Benchmark for C14H4S12 (P-1)

Volume
- measured: 15.67 Å³/atom (292 K, diffraction)
- calculated, r2SCAN+D3(BJ): 15.14 Å³/atom
- calculated, HSE06+D3: 16.14 Å³/atom
- calculated, PET-OMat-S+D3(BJ) (machine-learned potential): 15.23 Å³/atom
- calculated, r2SCAN+rVV10: 15.04 Å³/atom
- calculated, r2SCAN+D3(BJ)-ATM: 15.34 Å³/atom
- calculated, rVV10: 15.16 Å³/atom